| compound | space group | case | theory | remark | total magnetic moment per atom [μ_B/atom] | experiment |
|---|---|---|---|---|---|---|
| Ta2VO6 | P42/mnm | spins ferromagnetic | r²SCAN0 | - | 0.33 | - |
| Ca2CoAg intermetallic | P4/mmm, No. 123 | - | PBEsol | - | 0.16 | - |
| LaNi4Au intermetallic | P-6m2, No. 187 | at the lattice parameters of LaNi4Cu | optB88-vdW | - | 0.14 | - |
| Co3Pd intermetallic | P-3m1, No. 164 | uniaxial strain ∥ [0001]: -3% | PBEsol | - | 1.33 | - |
| tetragonal dimanganese antimonide | - | - | rSCAN | - | 0.00 | net moment 0.58 μB/atom (roughly, on a bulk sample) |
| VPtSSe3 | P3m1, No. 156 | - | PBEsol+D3(BJ)-ATM | - | 0.21 | - |
| copper mercury tin oxide Cu2HgSnO4 | I-42m, No. 121 | - | r2SCAN | - | 0.04 | - |
| MnSbSe2I | C2/m | spins alternating (001) planes | LDA | - | 0.00 | - |
| antiperovskite Fe3GaC | - | FM ordering | rSCAN | - | 1.07 | - |
| RuCoCuAl3 intermetallic | Amm2, No. 38 | uniaxial strain ∥ [100]: +2.4% | PBE | - | 0.09 | - |
| Pt4GeV | P-6m2, No. 187 | under biaxial strain of -1.2% in the (0001) plane | LAK | - | 0.29 | - |
| CdMn2GeO6 | P-3m1, No. 164 | at the lattice parameters of CdMn2SiO6 | PBEsol | - | 0.77 | - |
| strontium calcium ruthenium oxide SrCaRu2O6 | P4/mmm, No. 123 | under 8 GPa pressure | LDA | doubtful | 0.13 | - |
| rubidium calcium cobalt fluoride Rb2CaCoF6 | P4/mmm, No. 123 | - | r2SCAN | - | 0.00 | - |
| Co3Pt3Al2 intermetallic | Fmmm, No. 69 | ferromagnetic (001) sheets with alternating magnetization | r2SCAN | - | 0.00 | - |
| Zn2BiCo3O8 | R-3m | - | PBE+U | - | 0.00 | - |
| strontium zirconium ruthenium oxide Sr2ZrRuO6 | I4/m, No. 87 | +2.4% [001] uniaxial strain, lateral dimensions fixed | PBEsol | - | 0.20 | - |
| Mn2SSe | R-3m, No. 166 | under biaxial strain of +1.5% in the (0001) plane | r2SCAN | - | 0.00 | - |
| rutile vanadium dioxide | - | ferromagnetic (001) sheets with alternating magnetization | PBEsol | - | 0.00 | - |
| BaSrVSnO6 | P3m1, No. 156 | - | PBE | - | 0.10 | - |
| rutile-type manganese(II) fluoride | - | - | HSE06 | - | 0.00 | - |
| full-Heusler CrCo2Al | - | under biaxial strain of +0.5% in the (111) plane | LDA | - | 0.75 | unstrained CrCo2Al (Fm-3m): saturation moment per atom 0.388 μB (ground state) |
| cobalt vanadium rhodium oxide CoVRhO4 | Imma, No. 74 | - | PBE+U | - | 0.00 | - |
| Co7FeNi8 | Fmmm | - | r²SCAN+rVV10 | - | 1.38 | - |